First-principles data

rock-salt NaBr [Fm-3m] | GGA-PBEsol (remark: without LO-TO splitting) | maximum zone-center phonon frequency (no LO-TO splitting): 137 cm^-1; vs experiment: NaBr (Fm-3m): highest zone-centre phonon = 135 cm⁻¹ (film, far-infrared transmission)
tetragonal cadmium diarsenide [I4122, tetragonal], (001)-plane biaxial strain: +2% | GGA-PBEsol (remark: without LO-TO splitting) | maximum zone-center phonon frequency (no LO-TO splitting): 251 cm^-1
tetragonal ordered Ge0.5Sn2.5N4 [I-4, tetragonal] | PET-OMat-S (machine-learned potential) (remark: without LO-TO splitting) | maximum zone-center phonon frequency (no LO-TO splitting): 721 cm^-1
zinc-blende GaSb [F-43m], +0.8% uniaxial strain along [001] | PET-OMat-S (machine-learned potential) (remark: without LO-TO splitting) | maximum zone-center phonon frequency (no LO-TO splitting): 211 cm^-1; vs experiment: unstrained GaSb (zinc blende, F-43m): highest zone-centre phonon = 225.6 cm⁻¹ (Raman scattering)
Ag4PdNiSn2 [Pm] | MACE-MPA-0 (machine-learned potential) (remark: without LO-TO splitting) | maximum zone-center phonon frequency (no LO-TO splitting): 158 cm^-1
molybdenum(IV) sulfide, 2D slab, +1% uniaxial strain along the shortest lattice vector | GGA-PBE (remark: without LO-TO splitting) | maximum zone-center phonon frequency (no LO-TO splitting): 457 cm^-1
trigonal CoNiTe2 [P-3m1, trigonal], under an applied pressure of 5 GPa | GGA-PBE (remark: without LO-TO splitting) | maximum zone-center phonon frequency (no LO-TO splitting): 231 cm^-1
TiAl2 [Cmmm], -2.4% biaxial strain in the (001) plane | PET-OMAD-S (machine-learned potential) (remark: without LO-TO splitting) | maximum zone-center phonon frequency (no LO-TO splitting): 368 cm^-1
trigonal ordered AlSe0.25S0.75 [P3m1, trigonal] | PET-OMat-S+D3(BJ) (machine-learned potential) (remark: without LO-TO splitting) | maximum zone-center phonon frequency (no LO-TO splitting): 483 cm^-1
trigonal VMoN2 [P-3m1, trigonal] | CHGNet 0.3.0 (machine-learned potential) (remark: without LO-TO splitting) | maximum zone-center phonon frequency (no LO-TO splitting): 488 cm^-1
Ti4VCN4 [R3m] | MACE-MPA-0 (machine-learned potential) (remark: without LO-TO splitting) | maximum zone-center phonon frequency (no LO-TO splitting): 594 cm^-1
C15 ZrMo2 [Fd-3m], +0.8% biaxial strain in the (001) plane | PET-OMat-S (machine-learned potential) (remark: without LO-TO splitting) | maximum zone-center phonon frequency (no LO-TO splitting): 317 cm^-1
delafossite CuInO2 [R-3m] | LDA (remark: without LO-TO splitting) | maximum zone-center phonon frequency (no LO-TO splitting): 684 cm^-1; vs experiment: highest zone-centre phonon = 678 cm⁻¹ (3-layer polytype, powder, Raman)
LiInO2 [I41/amd], at 5 GPa | GGA-PBEsol (remark: without LO-TO splitting) | maximum zone-center phonon frequency (no LO-TO splitting): 561 cm^-1
orthorhombic lead titanium oxide [Amm2, orthorhombic] | GGA-PBE (remark: without LO-TO splitting) | maximum zone-center phonon frequency (no LO-TO splitting): 592 cm^-1; vs experiment: PbTiO3 (tetragonal perovskite, P4mm): highest zone-centre phonon = 626.8 cm⁻¹ (ceramic, 300 K, unpolarised Raman)
monoclinic Li2InGaO4 [P2/m, monoclinic] | MACE-MPA-0 (machine-learned potential) (remark: without LO-TO splitting) | maximum zone-center phonon frequency (no LO-TO splitting): 539 cm^-1
tetragonal ZrAlC2 [P4/mmm, tetragonal] | PET-OMat-S (machine-learned potential) (remark: without LO-TO splitting) | maximum zone-center phonon frequency (no LO-TO splitting): 659 cm^-1
orthorhombic RuPd2Ni3Si3 [Amm2, orthorhombic] | revPBE (remark: without LO-TO splitting) | maximum zone-center phonon frequency (no LO-TO splitting): 387 cm^-1
In [I41/amd] | rev-vdW-DF2 (remark: without LO-TO splitting) | maximum zone-center phonon frequency (no LO-TO splitting): 116 cm^-1
cubic Sc3BSn [Pm-3m, cubic], -1% [111] uniaxial strain | LDA (remark: without LO-TO splitting) | maximum zone-center phonon frequency (no LO-TO splitting): 487 cm^-1
body-centered tetragonal zinc monoxide, +1% [001] uniaxial strain | GGA-PBE (remark: without LO-TO splitting) | maximum zone-center phonon frequency (no LO-TO splitting): 546 cm^-1; vs experiment: unstrained ZnO (P63mc): highest zone-centre phonon = 551.7 cm⁻¹ (single crystal, 10 K, inelastic neutron scattering)
copper monobromide-IV | PBE+D3(BJ) (remark: without LO-TO splitting) | maximum zone-center phonon frequency (no LO-TO splitting): 172 cm^-1; vs experiment: CuBr (F-43m): highest zone-centre phonon = 135 cm⁻¹ (77 K, inelastic neutron scattering)
Os3NiSb3As5 [Pm] | PET-OMat-S (machine-learned potential) (remark: without LO-TO splitting) | maximum zone-center phonon frequency (no LO-TO splitting): 272 cm^-1
triclinic LiGaMo2O8 [P-1, triclinic], -3.6% (010) biaxial strain, out-of-plane dimension fixed | r²SCAN (remark: without LO-TO splitting) | maximum zone-center phonon frequency (no LO-TO splitting): 1011 cm^-1